First-principles data

SrSn₅Te₆ (space group No. 12) by HISS -> calculated bandgap energy 0.84 eV
AlB2-type WB₂ (space group No. 191) by HSE -> calculated bandgap energy 0.00 eV [measured: WB2 (P63/mmc): band gap 0 eV (metallic, no gap)]
AuCu₂In₄ (space group No. 12), (100) surface plane, 10.7-Å-thick slab by HISS -> calculated bandgap energy 0.00 eV
In2Al5GaTe4S4 (space group Cm) by PBEsol+D3(BJ) (remark: doubtful: the gap is so narrow that the bands may be crossed or inverted) -> calculated bandgap energy 0.03 eV